Simulation summary

ZrRh2 (space group Pnma), (100) surface, 11.1 Å film by HSE -> work function Φ 3.77 eV
Ru3B (space group Cmcm, orthorhombic), (110) facet, 13.3 Å slab by N12 -> work function Φ 4.14 eV
Y2ZrSb3 (space group I4/mmm), (110) surface, 12.0 Å film by SOGGA -> work function Φ 3.80 eV
Hf3Al2, (100) slab, roughly 11 Å in thickness, outermost Al sites occupied by In by HSE -> work function Φ 3.93 eV
LaZn2In (space group Pmma, orthorhombic), (001) facet, 15.3 Å slab by GAM -> work function Φ 3.33 eV
TiPdNiAl (space group F-43m, cubic), (110) facet, 8.5 Å slab by HSE -> work function Φ 4.18 eV
V3Au2 (space group I4/mmm, tetragonal), (110) facet, 8.6 Å slab by LDA -> work function Φ 4.67 eV
BaSc2As2 (space group I4/mmm, tetragonal), (101) facet, 8.3 Å slab by SCAN+rVV10 -> work function Φ 3.18 eV
orthorhombic PdSn, (110) facet, 8.3 Å slab by r2SCAN+SOC -> work function Φ 4.39 eV
Ni2Sn3, (0001) film, about 12 Å thick by r²SCAN -> work function Φ 3.99 eV
Zr3Se, (110) slab, roughly 8 angstroms thick by GGA-PBEsol -> work function Φ 3.33 eV
Sc3Ru3Ge2Si (space group P-62m, hexagonal), (10-10) facet, 17.9 Å slab by GGA-PBEsol -> work function Φ 4.04 eV
hexagonal diuranium trinitride, (10-11) facet, 8.3 Å slab by r²SCAN -> work function Φ 3.41 eV
Pd2Ge3 (space group Pnma, orthorhombic), (001) facet, 9.5 Å slab by HSE -> work function Φ 4.56 eV
Cr3Si4 (space group I4/mmm, tetragonal), (110) facet, 6.4 Å slab by GGA-PBEsol -> work function Φ 4.60 eV
ScInAl, (11-20) slab, roughly 14 angstroms thick by optB88-vdW -> work function Φ 4.42 eV
ZrMoGe (space group Pnma, orthorhombic), (100) facet, 14.0 Å slab by GGA-PBEsol -> work function Φ 3.21 eV
HfZrS2Se2, bismuth atom occupying a zirconium lattice site (Bi_Zr) in a sheet, Bi doping level: 16.7% by GGA-PBEsol -> work function Φ 6.13 eV
Pd2Cu2Sn (space group C2/m, monoclinic), (100) facet, 12.6 Å slab by optB88-vdW -> work function Φ 4.65 eV
Ir2CoPt (space group P4mm, tetragonal), (110) facet, 3.8 Å slab by r²SCAN (remark: doubtful) -> work function Φ 5.40 eV
NiCuS4 (space group C2/c), sheet, 1 layer by r²SCAN -> work function Φ 5.11 eV
Nb3B4 (space group Immm), (010) surface, 6.6 Å film by GGA-PBEsol -> work function Φ 4.44 eV; vs measured: Nb3B4 (Immm): work function 3.89 eV (298 K)
Zr4PtZn (space group C2/m), (100) surface, 5.4 Å film by r²SCAN -> work function Φ 3.70 eV
SrTiIr (space group P4/nmm, tetragonal), (100) facet, 10.7 Å slab by r²SCAN -> work function Φ 3.11 eV
HfTiMoCo (space group F-43m, cubic), (110) facet, 4.4 Å slab by r²SCAN -> work function Φ 4.18 eV
elemental rhodium (space group R-3m, rhombohedral), (0001) facet, 19.6 Å slab by r2SCAN+SOC -> work function Φ 5.07 eV; vs measured: Rh (fcc, Fm-3m): work function 4.98 eV (298 K)
NbAu2 (space group P6/mmm, hexagonal), (10-10) facet, 4.0 Å slab by HSE -> work function Φ 5.33 eV
ZrCoPt2, (100) slab, ~8 Å slab cut parallel to the {110} planes of the tetragonal parent structure by HSE -> work function Φ 4.41 eV
HfFeP (space group Pnma, orthorhombic), (100) facet, 6.2 Å slab by r²SCAN -> work function Φ 4.73 eV
vanadium metal (space group Fd-3m, cubic), (001) facet, 4.6 Å slab by GGA-PBEsol -> work function Φ 3.70 eV; vs measured: V (Im-3m): work function 4.3 eV
Zr3CoGe2 (space group Pnma), (001) surface, 15.6 Å film by HSE12 -> work function Φ 4.12 eV
V3S2, freestanding sheet by r2SCAN+rVV10 -> work function Φ 4.36 eV